Computed values

[r2SCAN+rVV10] clinopyroxene MgGeO3 [C2/c]: heat of formation = -2.40 eV atom⁻¹ [observed: MgGeO3 (phase not stated): formation enthalpy = -1208.3 kJ/mol, or -2.5046 eV/atom (298 K)]
[r2SCAN+rVV10] orthorhombic S2 Sn1 [Imma, no. 74]: heat of formation = -0.34 eV atom⁻¹ [observed: S2 Sn1 (P-3m1): formation enthalpy = -40 kcal/mol (298 K)]
[r²SCAN] K2CeO3 [C2/m]: heat of formation = -2.64 eV atom⁻¹
[r²SCAN] hexagonal Gd25 Rh53 [P-6m2, no. 187]: heat of formation = -0.70 eV atom⁻¹
[r²SCAN] trigonal Be31 La2 Si2 [P-3, no. 147]: heat of formation = -0.08 eV atom⁻¹
[HSE06] orthorhombic O6 Sn2 Zr1 [Cmmm, no. 65]: heat of formation = -2.30 eV atom⁻¹
[r2SCAN+U] tetragonal Mo1 O5 V1 [P4/n, no. 85]: heat of formation = -2.15 eV atom⁻¹
[r2SCAN+rVV10] MgIn2Te4 [I-4]: heat of formation = -0.61 eV atom⁻¹
[HSE06+D3] orthorhombic Bi2 S1 Se2 [Pnma, no. 62]: heat of formation = -0.42 eV atom⁻¹
[r2SCANh] Bi4Ti3O12 [I-43d]: heat of formation = -2.26 eV atom⁻¹
[r²SCAN] tetragonal Ba3 Se4 Si1 Te1 [P4/ncc, no. 130]: heat of formation = -1.76 eV atom⁻¹
[r2SCANh] rhombohedral H1 Hf12 N15 [R3, no. 146]: heat of formation = -1.67 eV atom⁻¹
[r2SCAN+U] KNi3TeO8 [R-3]: heat of formation = -1.18 eV atom⁻¹
[HSE06] monoclinic Ca1 Fe1 O3 [P2_1/c, no. 14]: heat of formation = -2.06 eV atom⁻¹
[r²SCAN] orthorhombic Co5 Ge1 Mn1 Si1 [Pmmn, no. 59]: heat of formation = -0.26 eV atom⁻¹
[r2SCAN+rVV10] rhombohedral Cd2 S1 Te1 [R3m, no. 160]: heat of formation = -0.60 eV atom⁻¹
[r²SCAN] tetragonal Fe3 Hg3 Ti4 [P4/mmm, no. 123]: heat of formation = -0.11 eV atom⁻¹
[r²SCAN] trigonal Be1 H1 Sb1 Sr1 [P3m1, no. 156]: heat of formation = -0.73 eV atom⁻¹
[r²SCAN] Heusler ScCu2Ga [Fm-3m, no. 225]: heat of formation = -0.40 eV atom⁻¹
[r²SCAN] tetragonal Hf1 O4 Ti1 [I4_1/amd, no. 141]: heat of formation = -3.46 eV atom⁻¹ [observed: Hf1 O4 Ti1 (orthorhombic alpha-PbO2 type, disordered, Pbcn): formation enthalpy = -2034 kJ/mol (powder, 298 K, oxide-melt solution calorimetry with tabulated oxide enthalpies)]
[HSE06+D3] orthorhombic Al1 Li2 Na1 S3 [Pnma, no. 62]: heat of formation = -1.39 eV atom⁻¹
[r2SCAN+rVV10] MgTa6S3 [I4/mmm]: heat of formation = -0.68 eV atom⁻¹
[r²SCAN] trigonal Ba3 Mg1 O6 Zn2 [P3_112, no. 151]: heat of formation = -2.45 eV atom⁻¹
[r2SCAN+rVV10] tetragonal Be2 Cd3 S6 Zn1 [I-42d, no. 122]: heat of formation = -0.94 eV atom⁻¹
[r2SCAN+rVV10] monoclinic Co1 Fe3 Si4 Ta4 [Pm, no. 6]: heat of formation = -0.57 eV atom⁻¹
[r2SCAN+U] orthorhombic Ni1 O4 Rh2 [Imma, no. 74]: heat of formation = -1.01 eV atom⁻¹
[r2SCAN+rVV10] hexagonal Ge1 Nb3 S6 [P6_3/mcm, no. 193]: heat of formation = -1.14 eV atom⁻¹
[r²SCAN] MgZnVO4 [Imma]: heat of formation = -2.48 eV atom⁻¹
[PBEsol] monoclinic N5 Ti6 [C2/m, no. 12]: heat of formation = -1.85 eV atom⁻¹
[optB86b-vdW] InIrS3 [R3m]: heat of formation = -0.43 eV atom⁻¹
[r²SCAN] monoclinic Co1 Ru1 Si2 [P2_1, no. 4]: heat of formation = -0.56 eV atom⁻¹
[r2SCAN+rVV10] tetragonal Ba2 Ge4 K1 Li1 Te1 [P-42m, no. 111]: heat of formation = -0.64 eV atom⁻¹